{"compound": "magnesium orthogermanate (Mg₂GeO₄)", "space_group": "P4₁22", "method": "HSE06", "calculated Eg [eV]": 5.70, "experiment": "Mg2GeO4 (spinel, Fd-3m): optical gap = 5.1 eV (film, spectroscopic ellipsometry)"}
{"compound": "Be₂Pt₃Nd", "space_group": "P6/mmm", "method": "r2SCAN+rVV10", "remark": "4f levels left out", "calculated Eg [eV]": 0.00}
{"compound": "LiGe2N3", "space_group": "Cmc21", "method": "HSE06", "calculated Eg [eV]": 4.38, "experiment": "band gap = 3.9 eV (powder, diffuse reflectance)"}
{"compound": "TiCsOF₃", "space_group": "P6̄2m", "method": "HSE06", "calculated Eg [eV]": 4.54}
{"compound": "KF₃", "space_group": "R3̄m", "system": "start: r²SCAN", "method": "GW (G0W0@r2SCAN)", "calculated Eg [eV]": 6.84}
{"compound": "Ni₃Cs₂Se₄", "space_group": "Fmmm", "method": "HSE06", "calculated Eg [eV]": 1.96}
{"compound": "Pb₃TlTe₃I", "space_group": "Pm3̄m", "method": "HSE06", "calculated Eg [eV]": 0.00}
{"compound": "AlW₈VSi₂", "space_group": "P4₂/mmc", "method": "r²SCAN", "calculated Eg [eV]": 0.00}